First-principles data

PET-OMat-S (machine-learned potential) run on half-Heusler MgCuSb finished: volume = 20.2 Å³ per atom; vs measured: volume 19.55 Å³/atom (diffraction)
PBE run on MgSiS3 (Cc, no. 9) finished: electron effective mass = 0.81 electron masses
PBE run on CsRbO2 (Pmmn, no. 59), m/n superlattice, m = 3, n = 3 finished: electron effective mass = 0.62 electron masses
rev-vdW-DF2 run on GaS, sheet finished: calculated band gap = 2.52 eV
PBE+D3+SOC run on InGaNAs (P3m1, no. 156) finished: density of states within about 0.4 eV of the Fermi level = 0.098 states/eV per atom
rev-vdW-DF2 run on C, sheet, two layers, parallel, C over C finished: lattice constant a = 2.468 Å, mean distance to the nearest neighbour = 1.425 Å, height between the outermost atoms = 3.500 Å, spacing of the two layers' centres = 3.500 Å
PET-MAD-S 1.6 (machine-learned potential) run on LuSbPNF2 (Pmm2, no. 25), m/n superlattice, m = 1, n = 1 finished: highest zone-centre vibration of the computed cell = 556.3 cm⁻¹
SevenNet-l3i5 (machine-learned potential) run on TaNbW2Mo2 (Amm2), 1 + 1 superlattice finished: volume = 16.7 Å³ per atom
MACE-MPA-0 (machine-learned potential) run on YScAlInN4 (Cm, no. 8), m/n superlattice, m = 1, n = 1 finished: volume = 12.4 Å³ per atom
PBEsol run on LaScTaNbO8 (I-4, no. 82), m/n superlattice, m = 1, n = 1 finished: density = 6.624 g/cm³, mean distance to the nearest neighbour = 1.956 Å, lattice constant a = 5.187 Å, lattice constant c = 10.92 Å, mean distance from Nb to its 4 nearest neighbours = 1.878 Å, mean distance from Ta to its 4 nearest neighbours = 1.885 Å
r2SCAN run on cubic antiperovskite Li3OCl finished: volume = 11.3 Å³ per atom
PBEsol run on FeCoB2 (Pmn21, no. 31) finished: density of states within about 0.4 eV of the Fermi level = 0.687 states/eV per atom, spin polarisation near the Fermi level = -48.87 %, largest spin moment on one atom = 1.210 μB
SevenNet-0+D3(BJ) (machine-learned potential) run on CaMgCd2Cl8 (P2/m, no. 10), m/n superlattice, m = 1, n = 1 finished: volume = 24.9 Å³ per atom
LDA run on InS, 2D sheet finished: ionization energy = 6.61 eV
r2SCAN run on Zn2SeTe (P3m1) (remark: doubtful: it includes the strain energy of another functional's geometry) finished: formation energy = -0.67 eV per atom
PBE run on MgCdPbZnTe4 (Cm, no. 8), m/n superlattice, m = 1, n = 1 finished: formation energy = -0.47 eV per atom
PBEsol run on Sc2V2AlGaAs2 (P21, no. 4), m/n superlattice, m = 2, n = 2 finished: formation energy = -0.51 eV per atom
MACE-MPA-0 (machine-learned potential) run on Ni2SnBi (P-3m1), 2 + 2 superlattice finished: bulk modulus = 91 GPa
Stillinger-Weber (force field) run on HgZnS2 (R3m) finished: volume = 22.3 Å³ per atom
PBE+D3 run on Ge2P2Te, sheet, two layers, turned 180°, P over P finished: work function = 4.83 eV
PBEsol run on AgCuPdSn (Pmn21, no. 31) finished: density of states within about 0.4 eV of the Fermi level = 0.357 states/eV per atom
optB88-vdW run on ZrS2, 2D sheet finished: formation energy = -1.72 eV per atom
PBEsol run on AgNi2Sn (Pmm2, no. 25) finished: density of states within about 0.4 eV of the Fermi level = 0.650 states/eV per atom
PBEsol run on ThPS (P4/nmm, no. 129) (remark: doubtful: the cells may differ in a second way, such as a distortion that only some of them made, so their differences needn't come from the stated change) finished: density of states within about 0.4 eV of the Fermi level = 0.327 states/eV per atom